Calculated properties

1. tetragonal Cd1 Zr2 in I4/mmm: DFT (r2SCAN) formation energy -0.13 eV per atom
2. Fe2Co13 in C2/m: DFT (r2SCAN) maximum atomic magnetic moment μ_max 2.97 Bohr magnetons, μ0M 2.14 T, magnitude of the spin polarization at the Fermi level 70 %, ferromagnetic stabilization energy relative to the lowest competing magnetic order 80 meV per magnetic atom
3. Tb5Se4 in R-3m: DFT (r2SCAN) bulk modulus B 75 GPa
4. hexagonal Al2 Fe3 Th1 in P6/mmm: DFT (r2SCAN) atomic volume 16.4 Å³ per atom
5. orthorhombic Ir1 Ti1 Zr1 in Pnma, (012) surface plane: DFT (r2SCAN) specific surface energy 2.20 J m-2
6. MnZr2N3 in Immm, no spin: DFT (r2SCAN) formation energy -1.37 eV per atom
7. monoclinic Cu1 La1 S1 Te1 in P2_1/c: DFT (r2SCAN) atomic volume 23.8 Å³ per atom; vs experiment: volume = 23.46 Å³/atom (153 K, diffraction)
8. CuIn7Ga8Sb16 in I-42m: r²SCAN+rVV10 atomic volume 30.7 Å³ per atom
9. tetragonal Ba1 Co1 O5 Sr2 in I4/mcm: hybrid DFT (HSE06) theoretical Eg^dir 1.98 eV, crystal density 5.41 g/cm³, energy relative to competing phases -5 meV atom⁻¹
10. orthorhombic Al2 La3 Zn3 in Cmcm: DFT (r2SCAN) bulk modulus B 51 GPa
11. Y2ZnGa3 in P3m1: DFT (r2SCAN) theoretical bandgap energy 0.00 eV
12. orthorhombic Ag24 In1 Sn7 in Imm2: DFT (r2SCAN) net magnetic moment μ 0.00 μB per atom
13. rhombohedral Ge16 Lu1 O56 Sc15 in R-3m: hybrid DFT (HSE06) theoretical band gap in the presence of spin-orbit coupling 5.64 eV
14. tetragonal P3 Pd2 Pt2 Sr2 in I-4m2, (112) surface plane: DFT (r2SCAN) work function φ 3.91 eV
15. orthorhombic Ga2 La1 Pt1 in Cmcm, neutral Ga-site vacancy, Ga-rich: DFT (r2SCAN) formation energy 1.65 eV
16. La3Ga5ZrO14 in P321: hybrid DFT (HSE06) theoretical Eg^dir 5.64 eV, theoretical band gap in the presence of spin-orbit coupling 5.57 eV
17. hexagonal Co1 Ga1 Ti1 in P-62m: DFT (r2SCAN) shear modulus 76 GPa, Young's modulus E 196 GPa
18. orthorhombic Cu11 Sb3 in Amm2, (051) surface plane: DFT (r2SCAN) specific surface energy 0.79 J m-2
19. orthorhombic Br1 Cl1 Tl1 in Fmm2: r²SCAN+rVV10 formation energy -0.85 eV per atom
20. tetragonal Cu1 In1 Se4 Sn1 in I-4: derived from HSE06, and from the study of doping limits (r²SCAN+rVV10, against HSE06's band edges) energy span from the hole-doping limit to the electron-doping limit 0.69 eV
21. Li2RhIn in F-43m, (331) surface: DFT (r2SCAN) specific surface energy 1.03 J m-2
22. orthorhombic Ca1 O6 Ru2 Sr1 in Pmc2_1: DFT (r2SCAN) net magnetic moment μ 0.40 μB per atom
23. orthorhombic Cl1 O3 Sc1 Se1 in Pnma: hybrid DFT (HSE06) theoretical Eg^dir 5.58 eV
24. VSiO3 in C2/c: r²SCAN+U bulk modulus B 148 GPa